DFT results

When CdCu₃Mn₄O₁₂ (space group Im-3) is calculated with derived from a Pourbaix diagram (r2SCAN, with tabulated energies of ions and oxides), the largest thermodynamic driving force for aqueous decomposition at pH 14 over the 0.6 to 1.5 V potential window, normalized per Mn atom is 0.71 eV.

We ran derived from a Pourbaix diagram (r2SCAN+U, with tabulated energies of ions and oxides) on Zn2Mn3O8 (space group R-3m) and found that its largest thermodynamic driving force for aqueous decomposition at pH 14 over the 0.6 to 1.5 V potential window, normalized per Mn atom is 0.98 eV.

When CdMn2O4 (space group I41/amd) is calculated with derived from a Pourbaix diagram (r2SCAN+U, with tabulated energies of ions and oxides), the largest thermodynamic driving force for aqueous decomposition at pH 14 over the 0.6 to 1.5 V potential window, normalized per Mn atom is 1.07 eV.